When rhombohedral GaInS2 (R3m) is calculated with rev-vdW-DF2, the lowest q = 0 optical phonon frequency ν_opt (minus sign if imaginary) is 58.39 cm⁻¹.
We ran PBE on a FeB-type NiY(0 1 0) slab (d_slab = 6.2 Å) and found that its calculated band gap is 0.0 eV.
When a corundum-type In2O3(0001) slab (d_slab = 7.3 Å) is calculated with HSE06@PBE, the conduction band minimum below the vacuum level is 4.8 eV. In experiments on In2O3 (Ia-3), the electron affinity is 4.5 eV.
When v_Cr (q = 0) in orthorhombic CrB (supercell of 24 atoms, under chromium-rich conditions) is calculated with MACE-MPA-0 (machine-learned potential), the formation energy is 2.9 eV.
When a tetragonal Rb4HCl3(1 1 0) slab (P4/mmm) (d_slab = 9.7 Å) is calculated with PBEsol, the conduction band minimum below the vacuum level is 0.9 eV.
We ran PBE on a monoclinic BiScLi2S4(0 1 0) slab (C2/m) (d_slab = 3.8 Å) and found that its E_vac − E_VBM is 5.8 eV.
We ran PBE on v_C (q = 0) (next to 1 Hf, 2 Mo and 3 Ti) in monoclinic MoHfTi2C4 (P2/m) (cell size N_atoms = 32) and found that its electronic DOS in a window of about ±0.4 eV centered on the Fermi energy is 0.315 states/eV per atom.
When a rhombohedral Cd5SeTe4(0 1 0) slab (R3m) (d_slab = 4.5 Å) is calculated with PBE, the E_vac − E_VBM is 5.3 eV.
We ran TPSS on Al_Si (site 4 of 4) in monoclinic MoTiHf2Si4 (Pm) (site fraction 1/16) and found that its electronic DOS in a window of about ±0.4 eV centered on the Fermi energy is 0.523 states/eV per atom.
When Sn_i (q = 0) in vacancy-ordered double perovskite SnCs2Cl6 (supercell size: 36 atoms, reference: pure elements) is calculated with PBE (remark: doubtful), the formation energy is 0.7 eV.
When Mg3ZnGe4O12 (C2) is calculated with PBE, the mh* (harmonic average over directions) is 2.056 m_e and the formation energy referenced to the C2/c phases of MgGeO3 and ZnGeO3 is 2.795 meV per atom.
When a rhombohedral Al5AsSb4(11-20) slab (R3m) (d_slab = 8.6 Å) is calculated with PBE+D3(BJ), the conduction band minimum below the vacuum level is 4.0 eV.
When a rhombohedral ScYO3(11-20) slab (R3c) (d_slab = 5.5 Å) is calculated with PBEsol, the calculated band gap is 3.5 eV. In the lab, ScYO3 (amorphous) shows a band gap of 6.0 eV (film).
We ran MACE-MPA-0 (machine-learned potential) on a MnP-type PtGe(1 0 0) slab (d_slab = 8.6 Å) and found that its surface energy σ is 1.2 J m-2.
When orthorhombic Sb2S3 (Pnma) is calculated with HSE06@PBE, the calculated band gap is 1.7 eV. In the lab, Sb2S3 (Pnma) shows a band gap of 1.7 eV (orthorhombic stibnite, single crystal, optical absorption).
We ran PET-OMat-S (machine-learned potential) on SiGe5C2 (P-42m) and found that its V/N is 17 Å³/atom.
We ran r2SCAN on Hf_In in zinc-blende InSb (F-43m) (site fraction 1/16) and found that its unit cell dimension a is 6.563 Å, its average distance from the impurity site to the 4 nearest atoms is 2.807 Å and its volumetric strain based on volume per atom is 0.205 %.
We ran PBEsol on a rhombohedral Cu3InO2(0001) slab (R-3m) (d_slab = 13.1 Å) and found that its surface energy σ is 0.1 J m-2.
We ran HSE06 on β-Sn3N4 (P6_3/m) and found that its calculated band gap is 1.2 eV. In experiments on Sn3N4 (Fd-3m), the band gap is 1.6 eV (powder, soft X-ray absorption and emission spectroscopy).
We ran LDA on monoclinic Sn2S2SeTe (Cm) and found that its V/N is 25 Å³/atom.
We ran PBEsol on NaHg2SI (P4/mmm) (remark: doubtful: it includes the strain energy of another functional's geometry) and found that its formation energy referenced to the Pm-3m phases of Na3SI and Hg3SI is -60.48 meV per atom.
We ran RPBE on Mo_Cu (q = 0) (6-fold site) in rhombohedral MoSnCu2S6 (R3) (supercell size: 30 atoms, reference: pure elements) (remark: doubtful: it includes the strain energy of another functional's geometry) and found that its formation energy is -0.8 eV.
When a 2D sheet of rhombohedral Sb2Se2Te (R3m) (1 layer thick) is calculated with HSE06@PBE, the calculated band gap is 1.1 eV.
We ran WC on a neutral Pd vacancy (site 2 of 3) in vysotskite (PdS) (P42/m) (32-atom cell, Pd-rich) (remark: doubtful: it includes the strain energy of another functional's geometry) and found that its formation energy is 2.5 eV.